First-principles data

| crystal | space group | case | experiment | theory | remark | result |
|---|---|---|---|---|---|---|
| monoclinic Li2 Mg1 Sn1 Te4 | P2/m, #10 | - | - | mBEEF | - | average volume per atom 26.3 Å³ per atom |
| trigonal Fe3 La1 O9 Sr2 | P-3m1, #164 | - | - | SOGGA | - | net magnetic moment μ 0.64 Bohr magnetons per atom |
| orthorhombic perovskite BiInO3 | Pna2_1, #33 | (001) biaxial strain, ε = +2.4% | - | WC | - | calculated minimum direct energy gap 2.797 eV |
| Ca2AuCu3 | Cm | - | - | PET-OMat-S (machine-learned potential) | - | formation energy -0.31 eV per atom |
| rhombohedral Cu3 Nb1 Se3 Te1 | R3m, #160 | - | - | PET-OMAD-S+D3(BJ) (machine-learned potential) | - | average volume per atom 21.1 Å³ per atom |
| hexagonal N5 Ta2 V3 | P-6m2, #187 | - | - | PBEsol | without LO-TO splitting | top zone-centre optical mode 659 cm⁻¹ |
| orthorhombic In1 N3 Sc2 | Immm, #71 | (010) biaxial strain, ε = -1.6% | - | HSE06+BSE | - | refractive index n at 589 nm with electron-hole interaction 3.050 |
| InN | F-43m | - | InN (P63mc): volume 15.39 Å³/atom (diffraction) | HSE06 | - | average volume per atom 15.4 Å³ per atom |
| rhombohedral C4 Cu1 Ga1 N1 P3 | R3m, #160 | - | - | GAM | doubtful: it includes the strain energy of another functional's geometry | formation energy referenced to the P-43m phases of CuGaC4N4 and CuGaC4P4 -23.40 meV atom⁻¹ |
| triclinic As1 P1 Rb2 S4 | P1, #1 | - | - | optPBE-vdW | - | average volume per atom 31.1 Å³ per atom |
| tetragonal Al1 In1 N4 Y2 | I-4, #82 | - | - | WC | - | m_e* 0.39 m0 |
| tetragonal Ag1 Er2 Pd1 | P4/mmm, #123 | - | - | HSE06 | - | calculated band gap 0.00 eV |